DFT results

Ti2NbAl5 (#47) by vdW-DF-cx => formation energy from the elements -0.40 eV atom⁻¹
Ga3B4As7 (#160) by r2SCAN => calculated bandgap energy 0.53 eV
VRh2Pt (#123) by PET-OMAD-S (machine-learned potential) => formation energy from the elements -0.46 eV atom⁻¹
Pb3SeTe2 (#164) by LDA => cell volume per atom 30.3 Å³/atom
Ga3B2As5 (#44) by PET-OMat-S+D3(BJ) (machine-learned potential) => lowest zone-center optical phonon frequency (negative if imaginary) 56.60 cm-1
Sc4As3Se (#221) by PBEsol => formation energy from the elements -1.53 eV atom⁻¹
BaAuSi2P3 (#11) by HISS => calculated bandgap energy 1.67 eV
NbTi2Ru3 (#123) by OFR2 => calculated bandgap energy 0.00 eV
GeZr2TiO8 (#35), in the HfZr2TiO8 lattice by B3PW91 => calculated direct band gap 3.952 eV
Pd8Ga (I4/mmm) by PET-MAD-S 1.6 (machine-learned potential) => cell volume per atom 14.8 Å³/atom
BeTe (#225) by HSE06 => mean density of states in a window of roughly ±0.2 eV centred on E_F 0.212 states/eV per atom, avg. Fermi velocity v_F 7.293 10⁵ m/s
Zr2GaAl3 (R-3m) by HSE06 => formation energy from the elements -0.62 eV atom⁻¹
Ir6SiGe (#121) by HSE06 => cell volume per atom 13.8 Å³/atom
Ti3Cu2 (#139), at a pressure of 4 GPa by optPBE-vdW => cell volume per atom 14.6 Å³/atom
CsSrScI6 (#149) by PET-OMAD-S (machine-learned potential) => single-crystal elastic constant C44 3.22 GPa, Voigt-Reuss-Hill Poisson ratio ν_VRH 0.386, aggregate compressional wave velocity V_P 1.785 km s⁻¹, transverse wave speed c_T in a polycrystalline solid 0.769 km s⁻¹, θ_D from the mean sound velocity 70.08 K
Ba2Sr2ZnAu (P-4m2) by PBEsol => cell volume per atom 38.9 Å³/atom
BaAuIn (P-6m2) by LDA => θ_D from the mean sound velocity 155.4 K
β-AgAlO2, uniaxially strained by +4.5% along [001], zero transverse strain by r2SCAN => low-frequency dielectric constant 10.9
WNbCSi (#25), in the WMoCSi lattice by HSE06 => mean density of states in a window of roughly ±0.2 eV centred on E_F 0.444 states/eV per atom, avg. Fermi velocity v_F 4.290 10⁵ m/s
AuCoO2 (R-3m) by r2SCAN => bulk modulus B 215 GPa
SnGe3Te4 (#156) by r2SCAN (remark: doubtful: it includes the strain energy of another functional's geometry) => formation energy from the elements -0.03 eV atom⁻¹
In3AlSb4 (Amm2) by r2SCAN+D4 => calculated bandgap energy 0.44 eV
TaSiCSn (#160) by HSE06 => cell volume per atom 17.2 Å³/atom
Na2SrI4 (#12) by PBEsol (remark: without LO-TO splitting) => highest optical phonon frequency at Γ 159 cm-1
CsCl-type RuSi (Pm-3m) by r2SCAN => lattice parameter along the a axis 2.913 Å, calculated density 8.676 g/cm^3, mean NN distance 2.523 Å, smallest first-neighbour distance of ruthenium 2.523 Å, longest Ru bond length in the first coordination shell 2.523 Å; vs observed: a = 2.913 Å (powder), density 8.5 g/cm³ (β, B2)
Eu2Mg2SiGe (#26) by HSE06 => magnetic moment per atom 2.33 μ_B/atom
hexagonal NbB2, (10-10) in-plane biaxial strain of +1.6%, no out-of-plane cell relaxation by r2SCAN => mean density of states in a window of roughly ±0.2 eV centred on E_F 0.347 states/eV per atom, avg. Fermi velocity v_F 8.233 10⁵ m/s, E_strained − E_unstrained 10.19 meV per atom, average in-plane stress (tensile positive) 10.66 GPa
Mg3HgO4 (#215) by vdW-DF3-opt1 => calculated bandgap energy 1.10 eV
Ba2CoO3 (#71) by r2SCAN => cell volume per atom 16.8 Å³/atom
MgY2Cu (#123) by HSE06 => calculated bandgap energy 0.00 eV
chalcostibite CuSbS2, (001) plane strained biaxially by -0.5% by PBEsol => E_strained − E_unstrained 0.340 meV per atom, average in-plane stress (tensile positive) -0.546 GPa
KGaTe2 (#140) by HISS => electron effective mass m* 0.29 m₀